Simulation summary

[r2SCAN] RbPt2S3 [#166]: ΔEf = -0.83 eV/atom
[PBEsol] TaSi3CGe3 [#25]: ΔEf = 0.24 eV/atom
[MACE-MPA-0 (machine-learned potential)] Fe3Co2Ni [#10]: ΔEf = -0.01 eV/atom
[r2SCAN] Pb2CGe [P3m1] (remark: doubtful: it includes the strain energy of another functional's geometry): ΔEf = 1.00 eV/atom
[AM05] W3NbS8 [#187] (remark: doubtful: it includes the strain energy of another functional's geometry): ΔEf = -0.87 eV/atom
[PET-OMat-S (machine-learned potential)] YHfFe4 [#216]: ΔEf = -0.14 eV/atom
[PET-OMat-S (machine-learned potential)] ordered Ta0.5Nb0.5HfSi2 [#47]: ΔEf = -0.35 eV/atom
[PBE+D3(BJ)] CuSbSe2 [#11]: ΔEf = -0.13 eV/atom [observed: CuSbSe2 (Pnma): formation enthalpy -98.4 kJ/mol (at 298 K, by electromotive force measurements)]
[PBE] SiSnO4 [Cmmm]: ΔEf = -1.85 eV/atom
[PET-OMat-S (machine-learned potential)] YGa2N3 [#15]: ΔEf = -0.55 eV/atom
[PBE] HfGeSi2O8 [#10]: ΔEf = -2.49 eV/atom
[SevenNet-l3i5 (machine-learned potential)] VNi2Si [#225]: ΔEf = -0.36 eV/atom
[LDA] GeS [R3m]: ΔEf = -0.37 eV/atom [observed: GeS (orthorhombic, Pnma): formation enthalpy -69 kJ/mol]
[PBE+D3(BJ)] AuGa3 [#194]: ΔEf = -0.03 eV/atom
[SevenNet-l3i5 (machine-learned potential)] AuCu2Sn [#40] (remark: doubtful: it relaxed to a cell whose proportions differ from the given one's by over 8%): ΔEf = 0.01 eV/atom
[PBE] ordered IrSi0.25Ge0.75 [#107]: ΔEf = -0.14 eV/atom
[PBEsol] In2GaAs3 [#156], P3m1 site ordering, fraction of unlike pairs = 33% (remark: doubtful: it includes the strain energy of another functional's geometry): ΔEf = -0.19 eV/atom
[r2SCAN] Ti5NbO10 [#38]: ΔEf = -3.07 eV/atom
[SCAN] SiGe3 [P3m1] (remark: doubtful: it includes the strain energy of another functional's geometry): ΔEf = 0.04 eV/atom
[PBE] Ga3Al2As4Bi [R3m]: ΔEf = -0.28 eV/atom
[MACE-MPA-0 (machine-learned potential)] CrMnTe2 [Pmma], started as Pmc21 (remark: doubtful: it relaxed to a cell whose proportions differ from the given one's by over 8%): ΔEf = -0.10 eV/atom
[LDA] TiWN2 [#156] (remark: doubtful: it includes the strain energy of another functional's geometry): ΔEf = -1.33 eV/atom
[r2SCAN] ordered Ge0.5Si0.5O2 [#109] (remark: doubtful: it includes the strain energy of another functional's geometry): ΔEf = -2.36 eV/atom
[PW91] RbGaOSe [Pmm2] (remark: doubtful: it includes the strain energy of another functional's geometry): ΔEf = -1.12 eV/atom
[PBEsol] HfV3O8 [#71] (remark: doubtful: it includes the strain energy of another functional's geometry): ΔEf = -2.74 eV/atom
[PBE] BAlAs2 [#156]: ΔEf = 0.00 eV/atom
[MACE-MPA-0 (machine-learned potential)] Sn3Te2 [#11]: ΔEf = -0.10 eV/atom
[PW91] Pb3C2Ge [#36] (remark: doubtful: it includes the strain energy of another functional's geometry): ΔEf = 1.14 eV/atom
[PBE] InAlO3 [R-3]: ΔEf = -2.24 eV/atom
[MACE-MPA-0 (machine-learned potential)] ordered Mg0.5Hg0.5Te5 [#12] (remark: doubtful: it includes the strain energy of another functional's geometry): ΔEf = -0.05 eV/atom
[PBE] FeRhNi2 [#156]: ΔEf = 0.04 eV/atom
[LDA] NbTa2CN2 [#187] (remark: doubtful: it includes the strain energy of another functional's geometry): ΔEf = -1.17 eV/atom